Computed values

Within r2SCAN meta-GGA, B₃Co₁₀Fe (space group Fm3̄m) is found to have a highest magnetic moment on any atom of 3.12 μB, a net magnetization of 1.47 T, a magnitude of the spin polarization at the Fermi level of 68 % and an energy gain of the FM state over the most stable alternative spin configuration of 96 meV per magnetic atom.

ilmenite cobalt metatitanate was studied in r²SCAN+rVV10, where its highest magnetic moment on any atom equals 2.52 μB, its net magnetization equals 0.00 T and its energy gain of the FM state over the most stable alternative spin configuration equals -6 meV per magnetic atom. As measured, CoTiO3 (R-3) has an ordered moment of 3.08 μB (ilmenite, for Co, 1.5 K, neutron powder diffraction).

Within r²SCAN+U, Fe₂O₉Sc₄ (space group P3̄c1) is found to have a highest magnetic moment on any atom of 3.99 μB, a net magnetization of 0.00 T and an energy gain of the FM state over the most stable alternative spin configuration of -3.5 meV per magnetic atom.

Co₄MnTi₃ (space group Im3̄m) was studied in r2SCAN meta-GGA, where its highest magnetic moment on any atom equals 3.41 μB, its net magnetization equals 0.76 T, its magnitude of the spin polarization at the Fermi level equals 78 % and its energy gain of the FM state over the most stable alternative spin configuration equals 111 meV per magnetic atom.